Calculated properties

CrC6O6 [Pnma, no. 62]; r²SCAN+D3 (remark: D3 may have made this false); volume 14.5 Å³/atom; vs measured: volume = 15.90 Å³/atom (diffraction)